First-principles data

- ScBi3Se6 in P21/m: r2SCAN aggregate shear-wave velocity VS 1.221 km s⁻¹, Debye characteristic temperature from elastic data 134.4 K
- ZnSnO3 in R3m, 2D sheet, 2 monolayers: HSE06+D3(BJ) theoretical minimum direct band gap 0.269 eV [measured: bulk ZnSnO3 (R-3): band gap 3.7 eV (powder, optical absorption)]
- Hf2TiGe2 in P4/mbm, neutral interstitial N atom, 30 atoms per supercell, pure elements as reference: r2SCAN E_f -3.2 eV
- Ba2Au2Sn in Immm, (100) surface plane, 4.8 Å thick: HSE06 theoretical minimum direct band gap 0.483 eV
- CuSbSeTe in C2/m: rev-vdW-DF2 (remark: doubtful: the gap is so narrow that the bands may be inverted) electron effective mass 0.10 mₑ
- Ca2Ru3CoB4 in P-4m2, Cu replacing Ru (site 3 of 3), 1-in-12 replacement: r2SCAN+rVV10 ΔE_sub 0.2 eV
- Cu2V2O7 in Fdd2, (010) surface, 5.1 Å film: HISS (remark: not the ground state) magnetic moment 0.2 μB per atom
- PtAlO4 in I41md, F replacing O (next to 2 Al and 1 Pt), 1-in-16 replacement: PBEsol electronic density of states near the Fermi level (within about 0.4 eV) 0.409 states/eV per atom
- Ca2Pb4Te2Se3S in Pmmm: PET-OMat-S (machine-learned potential) bulk modulus 44 GPa
- Sn2TiO4 in P42/mbc, Mg replacing Sn, 1-in-8 replacement: HSE06 theoretical largest gap near EF 2.070 eV, theoretical energy separation between the highest filled and lowest empty states 2.070 eV [measured: Sn2TiO4 (P42/mbc): optical gap 1.5 eV (roughly, the onset of the photovoltage, at an unstated temperature, by surface photovoltage spectroscopy, on a powder)]
- La2Au4Al3Si in P-4m2, neutral Si-on-Au antisite (site 1 of 3), 30-atom cell, from the pure elements: PBEsol E_f 0.4 eV
- Ti2Mo2S5Te3 in P3m1, neutral Te vacancy (site 3 of 3), 36-atom cell, from the pure elements: PET-OMat-S (machine-learned potential) (remark: doubtful: it includes the strain energy of another functional's geometry) E_f 2.1 eV
- Zr2Co2Al in Immm, (010) surface, 15.6 Å film: r2SCAN E_surf 2.2 J m⁻²
- W2PdPt5 in C222: SOGGA mean atomic volume 15 Å³/atom
- Ru2IrCuAl2 in P4/mmm, Au replacing Ru, 1-in-8 replacement: SevenNet-0 (machine-learned potential) ΔE_sub -0.8 eV
- Cu2In2S3Te in C2: TPSS (remark: doubtful: it includes the strain energy of another functional's geometry) formation energy from the elements -0.3 eV/atom
- CsBr2 in I4/mmm, (110) surface plane, 6.9 Å thick: PBEsol electron affinity (EA) 3.4 eV
- Zr3Cr2N5 in C2/m, (100) surface, 8.8 Å film: r2SCAN work function 4.2 eV
- normal spinel NiAl2O4, As replacing Al, 25% As doping: PBEsol electronic density of states near the Fermi level (within about 0.4 eV) 0.467 states/eV per atom, spin polarization around the Fermi energy -76.32 %, net spin magnetization integrated over the cell 3.755 Bohr magnetons, largest on-site spin moment 1.391 Bohr magnetons
- AlSCl in P3m1, sheet, 2 layers: LDA theoretical minimum direct band gap 2.412 eV
- MoRh3Zn2 in P4/mmm, (101) surface, 5.4 Å film: WC (remark: doubtful: it includes the strain energy of another functional's geometry) E_surf 2.4 J m⁻²
- Sc3RuAl3Sn2 in P-62m, (10-10) surface plane, 12.0 Å thick: PBEsol electronic density of states near the Fermi level (within about 0.2 eV) 0.533 states/eV per atom
- CaHSBr in P63mc, (11-20) surface plane, 4.3 Å thick: PET-OMAD-S (machine-learned potential) E_surf 0.3 J m⁻²
- YAuBi2 in P4/mmm: HSE06 electronic density of states near the Fermi level (within about 0.4 eV) 0.404 states/eV per atom
- Ti2MoAl5 in P4/mmm: r2SCAN cell length a 3.869 angstrom, unit cell dimension c 8.239 angstrom
- Ag2Cu5 in I4/mmm, (100) surface plane, 6.9 Å thick: MGGAC work function 4.3 eV
- Sr3Ir2Ga4 in C2/m, Ba replacing Sr (15-fold site), 1-in-12 replacement: r2SCAN cell length a 11.65 angstrom, lattice constant b 4.425 angstrom, unit cell dimension c 8.762 angstrom, mean dopant–neighbour distance over the 15 closest atoms 3.493 angstrom, change in average atomic volume 1.189 %
- NaRhS2 in P-3m1: HSE12s theoretical minimum direct band gap 2.589 eV
- ZrPdSi in Pnma, In replacing Pd, 1-in-8 replacement: r2SCAN-L theoretical energy separation between the highest filled and lowest empty states 0.000 eV
- TlCl in Fm-3m, (110) surface plane, 11.2 Å thick: r2SCAN electron affinity (EA) 3.1 eV
- Ti3SiN2 in P63/mmc: LDA electronic density of states near the Fermi level (within about 0.4 eV) 0.399 states/eV per atom
- PtCu2Al2 in P3m1: r2SCAN cell length a 4.066 angstrom, unit cell dimension c 5.120 angstrom, density 8.522 g cm⁻³, average nearest-neighbor distance 2.468 angstrom, shortest interatomic distance 2.414 angstrom